PbTiGe2O7 (C2) by DD-RSH-CAM => theoretical direct gap E_g,dir 4.838 eV
Ag₂CaSiS₄ (No. 31), +3% biaxial strain in (001), no Poisson relaxation by r2SCAN => E_onset (α = 10 μm⁻¹) 3.461 eV, power reflection coefficient at 589 nm 18.09 %, real part of the complex refractive index at 589 nm 2.480, optical extinction coefficient at a wavelength of 589 nm 0.000, real part of the complex refractive index at 193 nm 2.044, optical extinction coefficient at a wavelength of 193 nm 1.319
Na₂GeI₄ (No. 139) by evGW0@r²SCAN => theoretical direct gap E_g,dir 1.453 eV
MnCr₂SiSe₆ (No. 146), under biaxial strain of -1% in the (0001) plane by HSE06 => out-of-plane strain ε_⊥ for the (0001) orientation 0.842 %
iron(II) diphosphate (Fe₂P₂O₇) (No. 14) by AM05 => maximum local spin moment 3.624 μ_B
Cu₅HF₄ (No. 166) by r2SCAN => volume per atom 9.9 Å³ per atom
diarsenic tritelluride (As₂Te₃) (No. 62) by r²SCAN+D3(BJ) => crystal density 5.766 g/cc, mean nearest-neighbour distance 2.704 Å, a 14.21 Å, cell length b 3.986 Å, c lattice constant 10.83 Å, average distance from the Te site to its first coordination shell 2.742 Å; vs experiment: As2Te3 (C2/m): density = 6 g/cm³ (300 K)
Sc₂VAlO₆ (No. 146) by AM05 => density of states N(E) averaged over approximately E_F ± 0.2 eV 0.585 states/eV per atom, near-E_F spin polarization 100 %, maximum local spin moment 1.730 μ_B
In₂Ga₂PSb₃ (No. 99) by AM05 (remark: doubtful: the cells may differ in a second way, such as a distortion that only some of them made, so their differences needn't come from the stated change) => density of states N(E) averaged over approximately E_F ± 0.2 eV 0.524 states/eV per atom
VRh (P4/mmm) by M11-L => density of states N(E) averaged over approximately E_F ± 0.2 eV 1.125 states/eV per atom, mean magnitude of the group velocity on the Fermi surface 4.283 10⁵ m/s
Ga₇P₄Sb₃ (No. 160) by PET-OMat-S (machine-learned potential) => lowest optical-branch frequency at the BZ center (negative for an imaginary mode) 29.88 cm⁻¹
Li₂TiN₂ (No. 164) by HISS => theoretical energy band gap 2.47 eV
MnGaGe (No. 129), under biaxial strain of +2% in the (001) plane by optB88-vdW => net spin moment 0.54 μ_B/atom; vs experiment: unstrained MnGaGe (P4/nmm): net moment = 0.553 μB/atom (at 4.2 K, from the saturation magnetisation)
La₂Er₂In₂O (No. 139) by PBEsol => volume per atom 26.2 Å³ per atom
Y3AuZn2Al3 (P-62m), on the lattice of Y3NiZn2Al3 by PBEsol => density of states N(E) averaged over approximately E_F ± 0.2 eV 0.463 states/eV per atom
RuIrO₄ (No. 31), under biaxial strain of -1.2% in the (001) plane by SCAN (remark: doubtful: the average over energy may be far from the value at the Fermi level itself, and can even change the other way) => density of states N(E) averaged over approximately E_F ± 0.4 eV 0.466 states/eV per atom
Cs₃Tl₂GaO₆ (No. 12) by r2SCAN => volume per atom 17.1 Å³ per atom
MoTlCl₆ (No. 225) by LAK => net spin moment 0.12 μ_B/atom
CoPd₂Ni₉ (No. 139), I4/mmm ordered phase, 56% dissimilar pairs by EAM (force field) => E − E(P4/mmm ordering) 1.405 meV atom⁻¹
Sc₂CoAs (No. 38) by PBEsol+DMFT => largest long-lived d-shell local moment in the paramagnetic state 0.275 μ_B, largest instantaneous d-shell moment m_inst 1.445 μ_B, quasiparticle mass enhancement 1/Z 1.352
MgHg₅S₂Te₄ (No. 156) by PBEsol => crystal density 7.101 g/cc, mean nearest-neighbour distance 2.692 Å, a 4.452 Å, c lattice constant 21.82 Å, mean distance between the magnesium site and the 4 closest atoms 2.761 Å
InPTe (No. 12) by MACE-MPA-0+D3(BJ) (machine-learned potential) (remark: without LO-TO splitting) => highest-frequency Γ mode without LO–TO splitting 286 cm⁻¹
NbMo₃ (No. 11) by PBEsol => density of states N(E) averaged over approximately E_F ± 0.2 eV 0.753 states/eV per atom
Fe₅Ni₇ (No. 12) by PET-OMat-S (machine-learned potential) => lowest optical-branch frequency at the BZ center (negative for an imaginary mode) 142.4 cm⁻¹
Fe₆Co₂PdNi (No. 99) by rVV10 => net spin moment 2.02 μ_B/atom
HfSn2S4Se2 (P-3m1) by rev-vdW-DF2 => CBM effective mass 0.42 mₑ
Ag3CuSe2 (R32), -1% biaxial strain in the (11-20) plane by PBEsol => volume per atom 20.2 Å³ per atom
Nb₆W (No. 12) by PET-OMat-S (machine-learned potential) => volume per atom 17.9 Å³ per atom
CsBe2I5 (C2) by r2SCAN => B_0 10 GPa
Na₄Cd₄P₂BiSb (No. 6), applied [100]–[010] shear of +3.38% by PBEsol => E_strained − E_unstrained 1.642 meV atom⁻¹, τ_shear 0.636 GPa
Rb₂NaFeBr₆ (No. 71), UUD spin structure by PBEsol => mean nearest-neighbour distance 2.808 Å
Mg₂Nb₂O₇ (No. 12) by HSE06 => E_onset (α = 10 μm⁻¹) 5.542 eV, power reflection coefficient at 589 nm 9.877 %, real part of the complex refractive index at 589 nm 1.917, optical extinction coefficient at a wavelength of 589 nm 0.000, real part of the complex refractive index at 193 nm 2.322, optical extinction coefficient at a wavelength of 193 nm 0.689